B19 WIr
functional: GGA-PBEsol
remark: without LO-TO splitting
highest Γ-point phonon frequency: 190 1/cm

trigonal Al$_6$PN$_5$ [P31m]
functional: GGA-PBE
conduction-band effective mass: 0.28 m₀

1T-SnS$_2$, +0.5% biaxial strain in the (0001) plane
functional: LDA
volume: 21.8 Å³/atom

cubic Cd$_4$TeSe$_3$ [P$\bar{4}$3m]
functional: bond-order (force field)
volume: 29.1 Å³/atom

zincblende ZnO, +1.2% biaxial strain in the (001) plane
functional: GGA-PBE
remark: without LO-TO splitting
highest Γ-point phonon frequency: 365 1/cm
lab value: unstrained ZnO (P63mc): highest zone-centre phonon 551.7 cm⁻¹ (single crystal, 10 K, inelastic neutron scattering)

rocksalt CaSe, at 4 GPa
functional: PET-OMAD-S (machine-learned potential)
polycrystalline shear modulus in the Voigt-Reuss-Hill approximation: 37.90 GPa
modulus of elasticity (Hill average): 95.79 GPa
C11: 157.5 GPa
C12: 22.59 GPa
C44: 25.24 GPa
ν$_H$: 0.264

B2 CoGa
functional: r²SCAN
electron-phonon resistivity at 300 K: 6.6 μΩ cm

ZnSe, -2% uniaxial strain along [111]
functional: Stillinger-Weber (force field)
volume: 22.6 Å³/atom
lab value: unstrained ZnSe (F-43m): volume 22.76 Å³/atom (diffraction)

trigonal SrMg$_2$N$_2$ [P$\bar{3}$m1]
functional: GGA-PBEsol
volumetric mass density: 3.836 g cm⁻³
⟨d$_{NN}$⟩: 2.270 Å
cell parameter a: 3.605 Å
lattice parameter c: 6.318 Å
average nearest-neighbor distance at the 6-coordinate Sr site: 2.722 Å
lab value: a = 3.622, c = 6.359 Å

B2 PdCu [Pm-3m], +2.4% biaxial strain in the (001) plane, other dimensions held
functional: GGA-PBE
ρλ figure of merit for c-axis transport: 10.36 10⁻¹⁶ Ω m²
ΔE vs. the undeformed cell: 13.81 meV per atom
mean in-plane stress σ$_∥$ (positive = tensile): 6.598 GPa

Be [P63/mmc], -1.2% uniaxial strain along [0001]
functional: optB88-vdW
volume: 7.9 Å³/atom
lab value: unstrained Be (P63/mmc): volume 8.11 Å³/atom (diffraction)

rutile PtO2 [P42/mnm]
functional: GGA-PBEsol
volumetric mass density: 11.56 g cm⁻³
⟨d$_{NN}$⟩: 1.978 Å
cell parameter a: 4.518 Å
lattice parameter c: 3.197 Å
average nearest-neighbor distance at the 6-coordinate Pt site: 1.999 Å
lab value: a = 4.485, c = 3.13 Å (powder); PtO2 (P-3m1): density 10.2 g/cm³

c-BN, -3% uniaxial strain along [110], other dimensions held
functional: HSE
calculated direct gap E$_g$,dir: 10.15 eV
lab value: BN (hexagonal layered, P63/mmc): smallest direct gap 6.36 eV (film, 300 K, photocurrent excitation spectroscopy)

tetragonal GaB$_2$As$_2$Sb [I$\bar{4}$m2]
functional: LDA
remark: doubtful: the gap is so narrow that the bands may be crossed or inverted
calculated direct gap E$_g$,dir: 0.140 eV

rhombohedral TiMoC [R3m], on the lattice of WMoC
functional: GGA-PBEsol
⟨d$_{NN}$⟩: 2.081 Å
average nearest-neighbor distance at the 3-coordinate Ti site: 2.080 Å

rhombohedral NaBiSe$_2$ [R$\bar{3}$m]
functional: GGA-PBE
conduction-band effective mass: 0.17 m₀